Calculated properties

| Compound | Space group | Case | Functional | Remark | Calculated band gap [eV] | lab value |
|---|---|---|---|---|---|---|
| BeK4P2(11-20) | R-3m | film 5.5 angstroms in thickness | HSE | - | 1.03 | - |
| VB3 | R-3m | (11-20) surface, 5.8 Å film | HSE | - | 0.00 | - |
| Cs2H6Si(1 1 0) | Fm-3m | film 5.9 angstroms in thickness | HSE | - | 3.26 | - |
| Cr2RuV3(1 0 1) | P4/mmm | film 11.0 angstroms in thickness | GGA-PBEsol | - | 0.00 | - |
| Ag2AsCuS4 | C2 | - | GGA-PBEsol | doubtful: the gap is so narrow that the bands may be crossed or inverted | 0.13 | - |
| elemental phosphorus (P) | P-3m1 | - | LDA (VWN) | - | 0.00 | P (black phosphorus): band gap = 0.3 eV (multilayer) |
| VNi2Zn3 | P4/mmm | - | HISS | - | 0.00 | - |
| CaGa3Ru2(1 1 0) | Cmcm | film 6.0 angstroms in thickness | HSE | - | 0.00 | - |
| CuSnSbSe3 | P21/m | (001) surface, 8.7 Å film | HISS | - | 1.07 | - |
| rock-salt gallium monotelluride(1 1 0) | - | film 4.1 angstroms in thickness | LDA | - | 0.00 | bulk GaTe (C2/m): band gap = 1.66 eV (298 K) |
| CaInNSr | Cmcm | - | BLYP | - | 0.00 | - |
| FePt4 | I4/m | - | HSE12s | - | 0.00 | - |
| HfRuSb | F-43m | (110) surface, 17.7 Å film | HSE | - | 0.00 | - |
| elemental silicon (Si) | P21/m | (0 1 0)-oriented surface, 11.5 Å slab, dangling bonds saturated with H | HISS | - | 2.30 | bulk Si (cubic, Fd-3m): band gap = 1.11 eV |
| WMoS4 | Cmm2 | sheet, 4 layers | HSE06+D3(BJ) | - | 1.59 | WMoS4 (alloy, P63/mmc): band gap = 2.2 eV (1 layer, 300 K, scanning tunnelling spectroscopy) |
| Au4InPd | C2/m | - | r2SCAN+SOC | - | 0.00 | - |
| F8MgO2V2 | C2/m | freestanding sheet, 3L | LDA | - | 3.34 | - |
| CCr2Sc2Si2 | C2/m | - | HSE12s | - | 0.00 | - |
| Cu2NiAsS4 | I-42m | (100) surface, 7.8 Å film | vdW-DF-C09 | - | 0.00 | - |
| Ti2In5 | - | (100) film, about 10 Å thick, with Cd for the outermost In | r²SCAN | - | 0.00 | - |
| Pb3Sn2Se2Te3 | C2/m | (100) surface, 12.7 Å film | HSE | - | 0.61 | - |
| Cd6SSe5(10-10) | P31m | film 12.8 angstroms in thickness | HSE12s | - | 2.29 | - |
| Pb3S3SeSn(11-20) | R3m | film 4.2 angstroms in thickness | HISS+SOC | - | 1.99 | - |
| AlCoLiTa(1 1 0) | F-43m | film 4.2 angstroms in thickness | TASK | - | 0.00 | - |
| MoNiB2 | - | (001) film, about 13 Å thick (on the ordered crystal's own axes), with Co for the outermost Ni | GGA-PBEsol | - | 0.00 | - |
| Ag3Cu2Al3 | P3m1 | (11-20) surface, 7.1 Å film | HSE | - | 0.00 | - |
| Na2TlPO4 | I-42m | (100) surface, 11.2 Å film | r2SCAN+D3(BJ) | - | 2.91 | - |
| AlGa3PSb3(11-20) | P3m1 | film 8.4 angstroms in thickness | HISS+SOC | - | 1.54 | - |
| Pt4Sn | Imma | (001) surface, 22.0 Å film | r2SCAN+SOC | - | 0.00 | - |
| Au3Lu(1 0 0) | Pmmn | film 4.9 angstroms in thickness | HSE | - | 0.00 | - |
| Mn3Pt | Pm-3m | - | GGA-PBEsol | - | 0.00 | Mn3Pt (cubic L1_2, Pm-3m): band gap = 0 eV (metallic, no gap) |
| YCu2Zn | Pnma | (100) surface, 10.2 Å film | HSE | - | 0.00 | - |